{"formula": "strontium arsenide", "sg": "No. 164", "xc": "DFT-r2SCAN", "remark": "doubtful: it relaxed to a cell whose proportions differ from the given one's by over 8%", "elastic modulus C33 [GPa]": 22.06, "elastic modulus C44 [GPa]": 29.53, "Poisson's ratio (Voigt–Reuss–Hill average)": 0.294, "polycrystalline longitudinal sound velocity [km s⁻¹]": 3.284, "shear sound speed (polycrystalline) [km s⁻¹]": 1.772, "Debye temperature from elastic wave velocities [K]": 182.6}
{"formula": "Hg₂SiSeS₃", "sg": "No. 1", "xc": "DFT-PBEsol", "remark": "doubtful", "harmonic mean of the directional hole effective masses [mₑ]": 0.564}
{"formula": "PbHgS₂", "sg": "No. 8", "xc": "BEEF-vdW", "heat of formation [eV/atom]": -0.25}
{"formula": "indium phosphide", "sg": "No. 136", "expt.": "InP (F-43m): volume = 25.41 Å³/atom (diffraction)", "xc": "PET-OMAD-S (machine-learned potential)", "average volume per atom [Å3/atom]": 26.8}
{"formula": "GaY₃N", "sg": "No. 221", "xc": "vdW-DF2", "remark": "without LO-TO splitting", "top zone-centre optical mode [1/cm]": 398}
{"formula": "AlB3N4", "sg": "P-4m2", "case": "at 6 GPa", "xc": "PET-OMAD-S (machine-learned potential)", "average κ_L at 300 K [W/m·K]": 208.5, "κ_L perpendicular to c at 300 K [W/m·K]": 246.4, "phonon thermal conductivity along the c-axis at 300 K [W/m·K]": 132.8, "average κ_L at 300 K (isotopically pure) [W/m·K]": 230.3}
{"formula": "Rb₂PI₅", "sg": "No. 107", "xc": "r²SCAN+D3(BJ)", "remark": "doubtful: it includes the strain energy of another functional's geometry", "heat of formation [eV/atom]": -1.11}
{"formula": "Ti6O", "sg": "P-31m", "case": "-2% biaxial strain in the (11-20) plane", "xc": "DFT-r2SCAN", "lowest Γ-point phonon frequency excluding acoustic modes (imaginary reported as negative) [1/cm]": 156.8}
{"formula": "Na₂RbH₃", "sg": "No. 71", "xc": "DFT-r2SCAN", "calculated lowest direct bandgap [eV]": 3.643}
{"formula": "WTaCN", "sg": "No. 25", "xc": "RPA@r²SCAN", "heat of formation [eV/atom]": -0.71}
{"formula": "Cd4BeSeTe4", "sg": "I-4m2", "xc": "DFT-HSE06", "heat of formation [eV/atom]": -0.57}
{"formula": "MnGaSn", "sg": "I4mm", "case": "+1% biaxial strain in the (001) plane", "xc": "mBEEF", "mean density of states in a window of roughly ±0.4 eV centred on E_F [states/eV per atom]": 0.552, "largest single-site spin moment (m_max) [μ_B]": 3.873}
{"formula": "Hf3VO8", "sg": "Immm", "xc": "SevenNet-0 (machine-learned potential)", "remark": "doubtful: the cell and its end members may not have kept one structure", "mixing enthalpy with respect to P42/mnm VO₂ and P42/mnm HfO₂ [meV atom⁻¹]": 21.24}
{"formula": "cubic spinel cadmium indate", "case": "-2.4% biaxial strain in the (111) plane", "xc": "DFT-r2SCAN", "remark": "without LO-TO splitting", "top zone-centre optical mode [1/cm]": 625}
{"formula": "AlHgRbF₆", "sg": "No. 149", "xc": "DFT-r2SCAN", "theoretical density [g cm⁻³]": 4.490, "mean distance to the closest neighbouring atom [Å]": 1.983, "lattice parameter a [Å]": 5.632, "c-axis length [Å]": 5.749, "mean Al-site bond distance (CN = 6) [Å]": 1.818}
{"formula": "SrCaPt3Zn", "sg": "R3m", "case": "+1.5% uniaxial strain along [1-100], other dimensions held", "xc": "DFT-r2SCAN", "mean distance to the closest neighbouring atom [Å]": 2.793, "shortest Sr–neighbor distance in the first coordination shell [Å]": 3.104, "first-shell Sr bond distance (max.) [Å]": 3.445}
{"formula": "Sn₂La₄Ca₂AsN", "sg": "No. 139", "xc": "DFT-PBEsol", "remark": "without LO-TO splitting", "top zone-centre optical mode [1/cm]": 368}
{"formula": "half-Heusler lanthanum platinum bismuthide", "expt.": "a = 6.83 Å", "xc": "DFT-r2SCAN", "theoretical density [g cm⁻³]": 10.81, "mean distance to the closest neighbouring atom [Å]": 3.003, "lattice parameter a [Å]": 6.935, "mean La-site bond distance (CN = 4) [Å]": 3.003}
{"formula": "Zr₂Hf₂O", "sg": "No. 164", "xc": "DFT-r2SCAN", "mean density of states in a window of roughly ±0.2 eV centred on E_F [states/eV per atom]": 0.684}
{"formula": "Ni₄AuPdRh₂Ge₄", "sg": "No. 107", "case": "+1.6% biaxial strain in the (001) plane", "xc": "HSEsol", "average volume per atom [Å3/atom]": 13.2}
{"formula": "K2TeO4", "sg": "I4/mmm", "xc": "DFT (LDA)", "orientationally averaged electronic relative permittivity ε_r,∞": 3.531, "polarization-averaged long-wavelength refractive index": 1.879, "birefringence (n_e − n_o)": -0.152}
{"formula": "SnTa₅", "sg": "No. 65", "xc": "MACE-MPA-0 (machine-learned potential)", "average volume per atom [Å3/atom]": 18.7}
{"formula": "Si₆C₃Sn₂Ge", "sg": "No. 42", "xc": "SG4", "remark": "doubtful: differences from other cells or methods may come from unequal k-meshes, smearings or other settings", "highest phonon frequency at q = 0 for the cell used in the calculation [1/cm]": 700.3}
{"formula": "AuRhZr₂", "sg": "No. 123", "xc": "DFT-r2SCAN", "elastic modulus C44 [GPa]": 52.99}
{"formula": "AlB₂PAs₂", "sg": "No. 44", "case": "at 15 GPa", "xc": "TASK", "calculated lowest direct bandgap [eV]": 1.762}
{"formula": "PtNb₂", "sg": "No. 140", "case": "+0.8% biaxial strain in the (001) plane", "xc": "DFT-r2SCAN", "mean density of states in a window of roughly ±0.2 eV centred on E_F [states/eV per atom]": 0.861, "strain energy [meV atom⁻¹]": 3.061, "mean in-plane stress (negative in compression) [GPa]": 3.485}
{"formula": "TiRu2RhAl2", "sg": "Cmmm", "case": "+1.2% uniaxial strain along [010]", "xc": "AM05", "mean density of states in a window of roughly ±0.2 eV centred on E_F [states/eV per atom]": 0.426}
{"formula": "CuIrW₂", "sg": "No. 139", "xc": "DFT-HSE06", "remark": "doubtful: it includes the strain energy of another functional's geometry", "heat of formation [eV/atom]": 0.23}
{"formula": "YLa₃S₆", "sg": "No. 156", "case": "-1.5% biaxial strain in the (11-20) plane, other dimensions held", "xc": "DFT-r2SCAN", "calculated lowest direct bandgap [eV]": 2.519}
{"formula": "B₂AsBi", "sg": "No. 115", "xc": "DFT-PBEsol", "Voigt–Reuss–Hill shear modulus [GPa]": 86.56, "Young's modulus (Voigt–Reuss–Hill average) [GPa]": 204.4, "elastic modulus C11 [GPa]": 237.3, "elastic modulus C12 [GPa]": 21.21, "elastic modulus C13 [GPa]": 60.61}
{"formula": "AlCuPdRh", "sg": "No. 216", "case": "+3% biaxial strain in the (111) plane", "xc": "DFT-PBEsol", "mean density of states in a window of roughly ±0.2 eV centred on E_F [states/eV per atom]": 0.280, "mean carrier speed at the Fermi energy [10⁵ m/s]": 6.210, "strain energy [meV atom⁻¹]": 26.61, "mean in-plane stress (negative in compression) [GPa]": 10.32}
{"formula": "BeCu2I4", "sg": "I-42m", "xc": "DFT-PBEsol", "harmonic mean of the directional hole effective masses [mₑ]": 0.584, "Voigt–Reuss–Hill shear modulus [GPa]": 14.74, "Young's modulus (Voigt–Reuss–Hill average) [GPa]": 37.55, "elastic modulus C11 [GPa]": 39.81, "elastic modulus C12 [GPa]": 17.30}